Calculated properties

Compound, Symmetry, Case, Theory, Remark, Result, lab value
YZn2Ga6, P6/mmm, -, PET-OMat-S (machine-learned potential), -, lowest q = 0 optical phonon frequency ν_opt (minus sign if imaginary) -36.06 1/cm, -
La2CdZnSb2O2, P-4m2, -, BEEF-vdW, -, Voigt–Reuss–Hill shear modulus 22.82 GPa; E_Hill 59.98 GPa; elastic constant C11 122.0 GPa; elastic constant C12 33.99 GPa; elastic constant C13 31.49 GPa, -
LiBGeO₄, "I-4, No. 82", "ε_biax = +1% in the (110) plane, all other strains zero", HSE06@PBE, -, calculated minimum direct band gap 6.869 eV, -
chalcopyrite CuGaTe₂, -, "under uniaxial strain of +3% in the [100] direction, other dimensions fixed", optB88-vdW, doubtful: the gap is so narrow that the bands may be inverted, directionally averaged hole effective mass (harmonic mean) 0.071 m_e, "CuGaTe2 (I-42d): hole mass = 0.65 m_e (powder, doped, 300 K, density-of-states mass from measured Seebeck and Hall data)"
PdFe₈Pt, "Cmmm, No. 65", -, DFT-PBEsol, -, net magnetic moment μ 2.02 μB/atom, -
wurtzite MgSe, -, -2.25% [1-100] uniaxial strain, GLLB-SC, -, calculated minimum direct band gap 5.036 eV, "unstrained MgSe (zinc blende, F-43m): band gap = 4.05 eV (300 K)"
Sc4C2SbAs, P-6m2, -, DFT-PBEsol, -, ΔEf -0.85 eV atom⁻¹, -
ordered Sn₀.₅Ge₀.₅Si₂N₄, "Pm, No. 6", +1% [100] uniaxial strain, DFT-PBEsol, -, average volume per atom 11.7 Å^3/atom, -
HfV₈Mo₂W, "P3m1, No. 156", -, DFT (r2SCAN), -, calculated band-gap energy 0.00 eV, -
TiCuB, P-3m1, -, DFT (r2SCAN), "doubtful: the average over energy may be far from the value at the Fermi level itself, and can even change the other way", density of electronic states g(E) within roughly 0.2 eV on either side of the Fermi level 0.435 states/eV per atom, -
USn, "R-3m, No. 166", +2.4% [0001] uniaxial strain, SOGGA, -, "density of electronic states g(E) within roughly 0.2 eV on either side of the Fermi level 2.164 states/eV per atom; mean carrier speed at the Fermi energy 2.540 10⁵ m/s; spin polarisation near the Fermi level 48.97 %; maximum spin magnetic moment on a single atom 1.796 Bohr magnetons; uniaxial stress (+ tensile, − compressive) 4.601 GPa", -
YSi₃, "I4/mmm, No. 139", -, HISS, -, density of electronic states g(E) within roughly 0.4 eV on either side of the Fermi level 0.283 states/eV per atom, -
NbSBr₂, "C2, No. 5", -, rev-vdW-DF2, -, average volume per atom 26.1 Å^3/atom, -
Mo₈Co, "I4/mmm, No. 139", -, PET-OMat-S (machine-learned potential), -, compression modulus 231 GPa, -
MnCo₃Pt₂Ni₂, "P-4m2, No. 115", -, DFT-PBEsol, -, density of electronic states g(E) within roughly 0.2 eV on either side of the Fermi level 1.078 states/eV per atom; spin polarisation near the Fermi level -24.29 %; maximum spin magnetic moment on a single atom 3.275 Bohr magnetons; magnetocrystalline anisotropy per atom (positive favours an easy axis over an easy plane) -0.090 meV/atom; MAE per unit volume (positive for easy-axis anisotropy) -1.208 MJ/m³; local orbital moment on the most magnetic species 0.034 Bohr magnetons, -
TiCu₂Al, "P4/mmm, No. 123", "P4/mmm-ordered, unlike-pair fraction 67%", BEEF-vdW, doubtful: it includes the strain energy of another functional's geometry, energy difference ΔE with respect to the Fm-3m ordered configuration 126.4 meV/atom, -
Fe₅CoGa₂, "Pbam, No. 55", -1% [100] uniaxial strain, PBEsol+DMFT, -, calculated band-gap energy 0.00 eV, -
quaternary Heusler MnRhCoSn, "F-43m, No. 216", -, SOGGA11, -, density of electronic states g(E) within roughly 0.2 eV on either side of the Fermi level 0.321 states/eV per atom; mean carrier speed at the Fermi energy 5.655 10⁵ m/s; spin polarisation near the Fermi level 77.46 %; maximum spin magnetic moment on a single atom 3.497 Bohr magnetons, -
C₆H₂₂Br₄N₂Sn, "P-1, No. 2", at a pressure of 4 GPa, rVV10, without LO-TO splitting, maximum zone-center phonon frequency (no LO-TO splitting) 3145 1/cm, -
HfZr₂PdNi₃Sb₄, "Pm, No. 6", "ε_biax = +1.6% in the (001) plane, all other strains zero", DFT (r2SCAN), -, "density of electronic states g(E) within roughly 0.4 eV on either side of the Fermi level 0.449 states/eV per atom; strain energy 6.744 meV/atom; average in-plane normal stress (+ tensile, − compressive) 3.445 GPa", -
Hf₆CSb, "R-3, No. 148", -, SCAN+rVV10, doubtful: it includes the strain energy of another functional's geometry, ΔEf -0.41 eV atom⁻¹, -
Sb₂S₂Se, "Immm, No. 71", -, MVS, -, reflectivity at 589 nm 49.87 %; n at 589 nm 4.697; optical constant k at λ = 589 nm 2.242; n at 193 nm 1.035; optical constant k at λ = 193 nm 1.619, -
FeRh₄ZnSn₂, "P4/mmm, No. 123", -, DFT-PBEsol, not the ground state, Voigt–Reuss–Hill shear modulus 68.82 GPa; E_Hill 185.1 GPa; elastic constant C11 271.2 GPa; elastic constant C12 143.9 GPa; elastic constant C13 177.9 GPa; elastic constant C33 244.7 GPa, -
Pt₃Mn₄, "R3, No. 146", at a pressure of 20 GPa, hybrid DFT (HSE06), not the ground state; doubtful, average volume per atom 14.1 Å^3/atom, -
PtPdAgGa, "P4mm, No. 99", -, DFT (LDA), -, average volume per atom 14.6 Å^3/atom, -
CrFePt₆, "P4/mmm, No. 123", -, DFT-PBEsol, -, density of electronic states g(E) within roughly 0.2 eV on either side of the Fermi level 1.266 states/eV per atom; spin polarisation near the Fermi level 27.26 %; maximum spin magnetic moment on a single atom 3.187 Bohr magnetons, -
SrPd₅Ga₂, "Immm, No. 71", (100) plane strained biaxially by -1.2%, DFT (r2SCAN), -, "density of electronic states g(E) within roughly 0.2 eV on either side of the Fermi level 0.278 states/eV per atom; strain energy 3.018 meV/atom; average in-plane normal stress (+ tensile, − compressive) -2.289 GPa", -
Cu2GaAlTe2Se2, C2, -, LDA+U, -, me* 0.08 m_e, -
Ti₈Ir, "I4/mmm, No. 139", -, DFT (r2SCAN), -, a 9.843 Å; lattice constant c 3.061 Å; D_calc 6.441 g/cm3; mean nearest-neighbour distance 2.726 Å; minimum first-shell coordination distance d_min of Ti 2.701 Å; distance from titanium to the furthest atom in its first coordination sphere 3.348 Å, -
Ti₂CrRuN₄, "P-6m2, No. 187", -, DFT-PBEsol, -, lowest q = 0 optical phonon frequency ν_opt (minus sign if imaginary) 44.67 1/cm, -
Sr₄TaNbO₉, "P3c1, No. 158", -, DFT-PBEsol, -, calculated band-gap energy 3.91 eV, -
scheelite-type LuVO₄, -, "under uniaxial strain of +3% in the [110] direction, other dimensions fixed", PET-MAD-S 1.6 (machine-learned potential), -, "strain energy 7.801 meV/atom; uniaxial stress (+ tensile, − compressive) 7.151 GPa", -